When BiSbSeTe2 (space group R3m) is calculated with PBE+D3(BJ), the shear modulus (Hill average) is 24.61 GPa, the Young's modulus (Hill average) is 61.03 GPa, the elastic constant C11 is 82.96 GPa, the elastic constant C12 is 20.04 GPa and the elastic constant C13 is 26.48 GPa.
We ran rev-vdW-DF2 on a two-dimensional (2D) nanosheet of CdGeSe2 (space group R3m) (2 layers) and found that its mean distance to the nearest neighbour is 2.605 Å, its height between the outermost atoms is 12.73 Å and its mean spacing of the layers is 7.811 Å.
When SrPb3 (space group Pm-3m) is calculated with r2SCAN, the volume is 31.5 Å³ per atom. In the lab, SrPb3 (P4/mmm) shows a volume of 30.84 Å³/atom (diffraction).
We ran WC on α-SnS(010) (space group Pnma) (8.0 Å film) (remark: doubtful: it includes the strain energy of another functional's geometry) and found that its surface energy is 0.44 J/m².
We ran PBE on Bi substituting for Se in Mg2Cd2SeTe3 (space group Amm2) (1 in 4) and found that its lattice constant a is 4.612 Å, its lattice constant b is 9.065 Å, its lattice constant c is 13.03 Å, its mean distance from the doped site to its 4 nearest neighbours is 2.914 Å and its change in volume per atom is 1.740 %.
When ordered GeS0.5Te0.5 (space group Cm) is calculated with PBE, the volume is 24.6 Å³ per atom.
When a (0001) surface slab of SrCd2P2 (about 15 Å thick (on the ordered crystal's own axes), with Mg for the outermost Cd) is calculated with HSE06@PBE, the computed smallest direct gap is 1.818 eV.
When the (100) surface of MgSiO3 (space group C2/m) (12.6 Å film) is calculated with HSE06@PBE, the electron affinity is 2.78 eV.